Computed values

GGA-PBE run on NaTlZn₂F₆ (Pmm2, no. 25), at 7.5 GPa finished: electron band mass = 0.58 m0
GW (G₀W₀@PBE) run on diamond cubic Si finished: theoretical bandgap energy = 1.12 eV; vs expt.: band gap = 1.12 eV (adamantine, 300 K)
GGA-PBEsol run on PtTi (P4/mmm, no. 123), on the lattice of PtFe finished: nearest-neighbor distance averaged over all atoms = 2.625 Å, avg. NN distance at the Ti site (10 neighbors) = 2.640 Å
PBE0 run on HgZn4S5 (R3m) finished: theoretical minimum direct energy gap = 2.517 eV
PBE0 run on HgZnTe2 (P-4m2) finished: theoretical minimum direct energy gap = 1.572 eV
MACE-MPA-0 (machine-learned potential) run on Hf2Zr2SnO10 (R-3m) finished: lowest zone-centre optic mode frequency (negative when imaginary) = 71.00 cm⁻¹
PET-OMAD-S (machine-learned potential) run on CuAu-ordered CuInTe₂ finished: atomic volume = 29.8 Å³/atom; vs expt.: CuInTe2 (I-42d): volume = 29.33 Å³/atom (diffraction)
HSE06@PBE run on Cd₂Zr₂P₃Cl₃ (C2/m, no. 12) finished: theoretical minimum direct energy gap = 1.629 eV
MS2 run on V3O4 (Fd-3m), -1.2% biaxial strain in the (001) plane finished: density of electronic states g(E) within roughly 0.4 eV on either side of the Fermi level = 0.321 states/eV per atom, spin polarization near E_F = 98.13 %, largest atomic spin magnetic moment = 2.221 μB, strain-induced change in total energy = -12.27 meV atom⁻¹, average in-plane stress (tensile positive) = 0.449 GPa
MACE-MPA-0 (machine-learned potential) run on InLiSe (C2/m, no. 12) finished: lowest zone-centre optic mode frequency (negative when imaginary) = -166.5 cm⁻¹
PW91 run on Mn2P2S3Te3, sheet, +4% biaxial strain in its plane finished: magnetization M = 0.88 μB/atom
LDA run on AuInO2 (R-3m) finished: Debye temperature from elastic constants = 249.4 K
GGA-PBE run on SnZn₅S₆ (P3m1, no. 156) finished: directionally averaged hole effective mass (harmonic mean) = 0.555 m0
PET-OMat-S+D3(BJ) (machine-learned potential) run on Cd₄PTe₂Br (Pmm2, no. 25), +1.6% uniaxial strain along [100] finished: atomic volume = 32.3 Å³/atom
GGA-PBE run on ordered Ge₁.₅Si₁.₅N₄ (P6̄, no. 174), -1.5% biaxial strain in the (0001) plane finished: directionally averaged hole effective mass (harmonic mean) = 1.315 m0
GGA-PBEsol run on Ta2NbSi6 (C222) finished: formation energy per atom = -0.61 eV/atom
WC run on LiNaO (P4/nmm, no. 129), -1.6% biaxial strain in the (001) plane finished: strain-induced change in total energy = 2.041 meV atom⁻¹, average in-plane stress (tensile positive) = -1.974 GPa
revPBE run on TiTaSi₂ (P6̄m2, no. 187), +1.2% uniaxial strain along [001] finished: density of electronic states g(E) within roughly 0.2 eV on either side of the Fermi level = 0.429 states/eV per atom, Fermi-surface average of v_F = 6.444 10⁵ m/s
GGA-PBEsol run on ordered Mg₀.₅Zn₀.₅SiN₂ (Pc, no. 7) finished: atomic volume = 10.5 Å³/atom
PBE0 run on La4MgOS6 (P63mc), +3% uniaxial strain along [0001], other dimensions held finished: theoretical minimum direct energy gap = 4.633 eV
PET-OMAD-S (machine-learned potential) run on wurtzite MgO, at 6 GPa finished: atomic volume = 10.7 Å³/atom; vs expt.: MgO (Fm-3m) at ambient pressure: volume = 9.34 Å³/atom (diffraction)
GGA-PBEsol run on antiperovskite ZnCNi₃ finished: lowest zone-centre optic mode frequency (negative when imaginary) = 148.4 cm⁻¹
GGA-PBE run on Sn₂GeS₆, nanosheet, on the lattice of Sn2GeSe6 finished: nearest-neighbor distance averaged over all atoms = 2.535 Å, out-of-plane distance between the outermost atoms = 2.788 Å, avg. NN distance at the S site (3 neighbors) = 2.595 Å
HSE06 run on VSe2 (P-3m1) (remark: not the ground state) finished: largest atomic spin magnetic moment = 1.486 μB
r²SCAN run on IrPt₇Si₈ (Pm, no. 6), +3% biaxial strain in the (100) plane finished: atomic volume = 15.5 Å³/atom
HSE06 run on ordered PbZr₀.₅Ti₀.₅O₃ (P4/mmm, no. 123) finished: theoretical minimum direct energy gap = 2.866 eV
GGA-PBEsol run on NaNbN₂ (R3̄m, no. 166), +2% biaxial strain in the (0001) plane finished: atomic volume = 12.1 Å³/atom
GGA-PBE run on RuCS (Pmn21), -2.4% biaxial strain in the (100) plane finished: density of electronic states g(E) within roughly 0.2 eV on either side of the Fermi level = 0.282 states/eV per atom, strain-induced change in total energy = 23.55 meV atom⁻¹, average in-plane stress (tensile positive) = -13.17 GPa
GGA-PBE run on Mn₃Fe₃GaBi (P6̄m2, no. 187), -3% uniaxial strain along [0001] finished: lattice constant a = 5.484 Å, cell parameter along the c axis = 4.112 Å, mass density = 9.474 g/cm3, nearest-neighbor distance averaged over all atoms = 2.514 Å, shortest bond length from Ga to its first coordination sphere = 2.661 Å, longest Ga bond length in the first coordination shell = 2.749 Å
PET-MAD-S 1.6 (machine-learned potential) run on Ti₂IrPtSi₄ (Pm, no. 6), +1% uniaxial strain along [010] finished: atomic volume = 14.6 Å³/atom
PBE+D3(BJ) run on AsPN₂Cl₄ (Cm, no. 8), +3% uniaxial strain along [010] finished: lattice constant a = 6.681 Å, unit-cell parameter b = 11.84 Å, cell parameter along the c axis = 4.960 Å, mass density = 2.334 g/cm3, nearest-neighbor distance averaged over all atoms = 1.861 Å, shortest bond length from As to its first coordination sphere = 1.743 Å
RPBE run on MnRhNiGe (F4̄3m, no. 216) finished: theoretical bandgap energy = 0.00 eV